Computed values

Within r2SCAN, Ti5Bi (space group P-62m) is found to have a volume of 18.4 A^3/atom.
HfInBi2 (space group R-3m) was studied in r²SCAN+rVV10, where its volume equals 28.2 A^3/atom.
Mg3Bi (space group Pm-3m) was studied in r2SCAN, where its volume equals 24.0 A^3/atom.
GdV2Al20 (space group Fd-3m) was studied in r2SCAN, where its volume equals 16.2 A^3/atom.
Mg3Rh (space group P63/mmc) was studied in r2SCAN, where its volume equals 18.6 A^3/atom. As measured, Mg3Rh (P63cm) has a volume of 18.62 Å³/atom (diffraction).
Nb2VW2Mo4 (space group C2/m) was studied in r2SCAN, where its volume equals 15.9 A^3/atom.
SrPtBi (space group Pnma) was studied in r²SCAN+rVV10, where its volume equals 25.6 A^3/atom.
CuF2·2H2O (space group C2/m) was studied in r²SCAN+rVV10, where its volume equals 8.1 A^3/atom.
Within r2SCAN, Ru4RhPt (space group C2/m) is found to have a volume of 13.8 A^3/atom.
Cr3CoB3 (space group Cmcm) was studied in r2SCAN, where its volume equals 8.7 A^3/atom.
Within r2SCAN, Cu(O2)(SeO3) (space group P21/c) is found to have a volume of 13.0 A^3/atom.
MoPdAu (space group I4mm) was studied in r2SCAN, where its volume equals 15.8 A^3/atom.
La2In3Al2 (space group C2/m) was studied in r2SCAN, where its volume equals 25.9 A^3/atom.
Within r2SCAN, Sr2PdAu2 (space group C2/m) is found to have a volume of 26.6 A^3/atom.
Within r2SCAN, Mg3Ag5In (space group P63/mcm) is found to have a volume of 18.4 A^3/atom.
LaAg2Au4 (space group I4/mmm) was studied in r2SCAN, where its volume equals 20.2 A^3/atom.